Calculated properties

With GW (G0W0 from PBE), we obtain for ordered Sc$_{0.5}$Ga$_{0.5}$N (P-4m2) (in the unit cell of ScAlN$_2$) a calculated E$_g$ of 3.13 eV. Calculations on rutile RhO$_2$ (-4.5% equibiaxial strain in (110), other strain components zero) with PBEsol yield a density of states N(E) averaged over approximately E$_F$ ± 0.2 eV of 0.513 states/eV per atom, a directionally averaged bare plasma frequency of 3.937 eV, an orientation-averaged ρλ product of 10.88 10⁻¹⁶ Ω m², an energy relative to the unstrained structure of 107.9 meV per atom and an average in-plane stress (σ$_{xx}$ + σ$_{yy}$)/2 (tensile > 0) of -42.33 GPa. Calculations on B1 NbC (+1.2% uniaxial strain parallel to [110]) with r2SCAN yield a wavenumber of the lowest-lying optical phonon at the Brillouin zone centre (negative if imaginary) of 497.6 1/cm. Calculations on NaLi$_2$F$_3$ (Immm) with PET-MAD-S 1.6+D3(BJ) (machine-learned potential) (remark: doubtful: the cell and its end members may not have kept one structure) yield an alloy formation enthalpy from the Fm-3m parent compounds LiF and NaF of 46.74 meV per atom. With PBE, we obtain for HgZn2SSe2 (I-4m2) an E$_f$ of -0.56 eV/atom. Calculations on hcp Re (at 2 GPa) with PBE yield a wavenumber of the lowest-lying optical phonon at the Brillouin zone centre (negative if imaginary) of 91.14 1/cm. Calculations on B2 TiOs with TPSS yield a volume per atom of 14.6 Å^3/atom. When it is measured, the volume is 14.61 Å³/atom (diffraction). Calculations on LiPt (P-6m2) with PBEsol yield a calculated E$_g$ of 0.00 eV. With PBE, we obtain for Li$_4$HCl$_3$ (Pm-3m) an E$_f$ of -1.42 eV/atom. Calculations on rocksalt YS (Fm-3m) with LDA (remark: without LO-TO splitting) yield a highest phonon wavenumber at q = 0 (without LO–TO splitting) of 309 1/cm. With PBEsol, we obtain for cristobalite-type BPO4 (I-4) (+1% biaxial strain in the (100) plane) a volume per atom of 10.9 Å^3/atom. Experiment gives unstrained BPO4 (I-4) a volume of 10.38 Å³/atom (diffraction). Calculations on Pb$_2$SnSTe$_2$ (P-3m1) with PET-OMAD-S (machine-learned potential) yield a second-order elastic constant C$_{44}$ of 43.12 GPa, a ν$_H$ of 0.293, a polycrystalline longitudinal sound velocity of 3.176 km/s, a transverse wave speed c$_T$ in a polycrystalline solid of 1.720 km/s and a Debye temperature (elastic) of 183.9 K. Calculations on InBN$_2$ (P-4m2) with HSE06 yield a calculated E$_g$ of 1.98 eV. Calculations on ordered In$_{0.5}$Sc$_{0.5}$N (P-4m2) with LDA (remark: without LO-TO splitting) yield a highest phonon wavenumber at q = 0 (without LO–TO splitting) of 604 1/cm. Calculations on SnSi7 (P3m1) (on the lattice of GeSi7) with PBEsol yield an avg. NN distance r$_{NN}$ of 2.336 Å and an average Sn-site bond length (4 nearest neighbors) of 2.483 Å. With r2SCAN, we obtain for ordered Ta$_{0.5}$Nb$_{0.5}$C (P-4m2) a bulk resistivity at room temperature of 17.6 μΩ-cm.